Calculated properties

Crystal	Space group	Case	measured	Theory	Remark	Result
orthorhombic LiMnO$_2$ (lithium manganese(III) oxide)	Fddd	magnesium replacing lithium ($\mathrm{Mg_{Li}}$), 1 in every 8 substituted	-	HSEsol	-	theoretical largest energy gap near the Fermi level 1.978 eV; theoretical energy gap between occupied and unoccupied states 1.978 eV; net spin magnetic moment per cell 1 μB; max. atomic spin moment m$_s$ 4.304 μB
monoclinic CaB$_2$S$_4$	Cc	-	-	r2SCAN+D4	-	theoretical largest energy gap near the Fermi level 2.918 eV; theoretical energy gap between occupied and unoccupied states 2.918 eV
cubic barium stannate	-	-	band gap 2.99 eV (cubic perovskite, single crystal, 297 K, indirect, optical transmission)	hybrid DFT (HSE06)	-	theoretical largest energy gap near the Fermi level 2.511 eV; theoretical energy gap between occupied and unoccupied states 2.511 eV
WZ aluminum arsenide	-	neutral arsenic monovacancy ($\mathrm{V_{As}}$), 48-atom supercell	undoped AlAs (zincblende, F-43m): band gap 2.15 eV (298 K)	hybrid DFT (HSE06)	-	theoretical largest energy gap near the Fermi level 1.205 eV; theoretical energy gap between occupied and unoccupied states 0.603 eV; net spin magnetic moment per cell 1 μB; max. atomic spin moment m$_s$ 0.128 μB
monoclinic SrWO$_4$ (strontium tungstate)	C2/c	-	-	DD-RSH-CAM	-	theoretical largest energy gap near the Fermi level 7.884 eV; theoretical energy gap between occupied and unoccupied states 7.884 eV
Ag2HgSnTe4	I-42m	neutral Te vacancy, 32-atom cell	-	hybrid DFT (HSE06)	-	theoretical largest energy gap near the Fermi level 0.505 eV; theoretical energy gap between occupied and unoccupied states 0.505 eV
rhombohedral Al$_7$P$_3$As$_4$	R3m	-	-	hybrid DFT (HSE06)	-	theoretical largest energy gap near the Fermi level 2.040 eV; theoretical energy gap between occupied and unoccupied states 2.040 eV
triclinic HgZnSeTe	P1	neutral zinc monovacancy ($\mathrm{V_{Zn}}$) (next to 2 Se and 2 Te), 32-atom supercell	-	hybrid DFT (HSE06)	doubtful: the run may have ended in a false, metastable or unconverged electronic or spin state	theoretical largest energy gap near the Fermi level 0.833 eV; theoretical energy gap between occupied and unoccupied states 0.000 eV
stannite copper cadmium germanium selenide	-	tellurium replacing selenium ($\mathrm{Te_{Se}}$), 1 in every 16 substituted	undoped Cu2CdGeSe4 (α, stannite type, I-42m): band gap 1.2 eV	HISS	-	theoretical largest energy gap near the Fermi level 1.373 eV; theoretical energy gap between occupied and unoccupied states 1.373 eV
TiSiC2	P-4m2	As substituting for C, 1 in 16	-	DFT (LDA)	-	theoretical largest energy gap near the Fermi level 0.241 eV; theoretical energy gap between occupied and unoccupied states 0.000 eV
cinnabar-type cadmium telluride	-	lead replacing cadmium ($\mathrm{Pb_{Cd}}$), 1 in every 12 substituted	undoped CdTe (phase not stated): band gap 1.44 eV (298 K, one of two phases listed, phase not identified)	hybrid DFT (HSE06)	-	theoretical largest energy gap near the Fermi level 1.039 eV; theoretical energy gap between occupied and unoccupied states 1.039 eV
rhombohedral Ag$_3$AuSe$_2$	R32	cadmium replacing silver ($\mathrm{Cd_{Ag}}$), 1 in every 12 substituted	undoped Ag3AuSe2 (I4132): band gap 0.9 eV (powder, diffuse reflectance)	hybrid DFT (HSE06)	-	theoretical largest energy gap near the Fermi level 0.359 eV; theoretical energy gap between occupied and unoccupied states 0.000 eV
Ga5AlP5Sb	Pmm2	-	-	HSE03	-	theoretical largest energy gap near the Fermi level 1.304 eV; theoretical energy gap between occupied and unoccupied states 1.304 eV
trigonal Bi$_2$Se$_2$ClI	P3m1	titanium replacing bismuth ($\mathrm{Ti_{Bi}}$) (6-fold site), 1 in every 8 substituted	-	HSE06+D3(BJ)	doubtful	theoretical largest energy gap near the Fermi level 1.561 eV
tetragonal YCu$_2$BiO$_2$Se$_2$	P4mm	phosphorus replacing selenium ($\mathrm{P_{Se}}$) (site 1 of 2), 1 in every 8 substituted	-	N12	-	theoretical largest energy gap near the Fermi level 0.636 eV; theoretical energy gap between occupied and unoccupied states 0.000 eV
MgZn3Sn2O8	C2/m	neutral Sn vacancy, 28-atom cell	-	hybrid DFT (HSE06)	-	theoretical largest energy gap near the Fermi level 1.042 eV; theoretical energy gap between occupied and unoccupied states 0.161 eV; net spin magnetic moment per cell 4 μB; max. atomic spin moment m$_s$ 0.812 μB
double perovskite Sr$_2$YSbO$_6$	-	-	-	DFT-PBEsol	-	theoretical largest energy gap near the Fermi level 3.988 eV; theoretical energy gap between occupied and unoccupied states 3.988 eV
orthorhombic ordered Ba$_{0.25}$Sr$_{0.75}$S	Cmmm	selenium replacing sulfur ($\mathrm{Se_{S}}$) (next to 2 Ba and 4 Sr), 1 in every 16 substituted	-	DFT (r2SCAN)	-	theoretical largest energy gap near the Fermi level 2.740 eV; theoretical energy gap between occupied and unoccupied states 2.740 eV
Cd7Se2Te5	R3m	Zn substituting for Cd (site 4 of 7), 1 in 21	Cd7Se2Te5 (alloy, F-43m): band gap 1.39 eV (film, 295 K, band-edge)	hybrid DFT (HSE06)	-	theoretical largest energy gap near the Fermi level 1.050 eV; theoretical energy gap between occupied and unoccupied states 1.050 eV
monoclinic Cs$_2$Li$_2$ThSe$_4$	C2/m	neutral lithium antisite on the selenium site ($\mathrm{Li_{Se}}$) (3-fold site), 27-atom supercell	-	hybrid DFT (HSE06)	-	theoretical largest energy gap near the Fermi level 1.379 eV; theoretical energy gap between occupied and unoccupied states 0.756 eV; net spin magnetic moment per cell 1 μB; max. atomic spin moment m$_s$ 0.232 μB
Cd3Hg2Se5	Cm	Mg substituting for Cd (site 2 of 2), 1 in 9	-	hybrid DFT (HSE06)	-	theoretical largest energy gap near the Fermi level 0.915 eV; theoretical energy gap between occupied and unoccupied states 0.915 eV
trigonal Ga$_6$Al$_2$Se$_5$S$_3$	P3m1	phosphorus replacing sulfur ($\mathrm{P_{S}}$) (site 2 of 3), 1 in every 9 substituted	-	rVV10	-	theoretical largest energy gap near the Fermi level 0.427 eV; theoretical energy gap between occupied and unoccupied states 0.000 eV
hexagonal Bi$_2$Si$_3$O$_9$	P6$_3$/m	selenium replacing bismuth ($\mathrm{Se_{Bi}}$), 1 in every 4 substituted	-	PBE0	-	theoretical largest energy gap near the Fermi level 3.237 eV; net spin magnetic moment per cell 1 μB; max. atomic spin moment m$_s$ 0.475 μB
orthorhombic InAlB$_2$P$_4$	Pmm2	-	-	HISS	-	theoretical largest energy gap near the Fermi level 1.437 eV; theoretical energy gap between occupied and unoccupied states 1.437 eV